Calculated properties

formula	space group	system	method	remark	result	measured
w-aluminium nitride	-	under biaxial strain of +1% in the (0001) plane	PBEsol	-	average volume per atom 10.6 A^3/atom	unstrained AlN (P63mc): volume 10.43 Å³/atom (diffraction)
Ga4TeSe2S	P3m1	-	GW (G0W0 from PBE)	-	computed energy band gap 1.17 eV	-
HfGe2TiO8	C2/m	under biaxial strain of -1% in the (010) plane	HSE06	-	computed energy band gap 3.13 eV	-
Ni5Ge2Al3	P4/mmm	-	r2SCAN	doubtful: it includes the strain energy of another functional's geometry	formation energy -0.40 eV atom⁻¹	-
molybdenum iron boride	P4/mbm	-	SevenNet-0 (machine-learned potential)	-	average volume per atom 10.5 A^3/atom	volume 10.60 Å³/atom (diffraction)
BaAl4	I4/mmm	at 4 GPa	PBEsol	-	average volume per atom 21.6 A^3/atom	-
gallium monophosphide	R-3m	-	GW (G0W0 from PBE)	-	computed direct band gap 1.868 eV	GaP (zincblende, F-43m): smallest direct gap 2.78 eV (300 K)
SnGeSeTe	Pm	under uniaxial strain of -0.8% in the [010] direction	LDA	-	computed energy band gap 0.23 eV	-
TaNbN2	Imm2	under uniaxial strain of +2% in the [001] direction	AM05	-	energy difference ΔE with respect to the unstrained lattice 6.984 meV/atom; applied uniaxial stress (σ > 0 for tension) 10.74 GPa	-
In5PAs2Sb2	Cm	-	PET-OMat-S (machine-learned potential)	-	isotropic shear modulus μ (Hill approximation) 23.28 GPa; aggregate Young's modulus Y (VRH) 59.39 GPa	-
Co8SiGe3	P-6m2	pressurized to 2.5 GPa	PBEsol	-	average volume per atom 10.8 A^3/atom	-
B2 CoGa	Pm-3m	-	PBEsol	-	K0 202 GPa	-
PbMgSeTe	P3m1	-	WC	-	harmonic average of the effective mass of holes over crystal directions 0.445 mₑ	-
AgGaSeTe	Cc	-1.2% biaxial strain in the (001) plane	PBEsol	-	energy difference ΔE with respect to the unstrained lattice 1.389 meV/atom; mean in-plane normal stress in the tension-positive convention -0.660 GPa	-
LaSc2BiO6	R3	-	MACE-MPA-0+D3(BJ) (machine-learned potential)	-	K0 114 GPa	-
Ga3AlP4	Pmm2	-	GW (G0W0 from PBEsol)	-	computed energy band gap 2.13 eV	-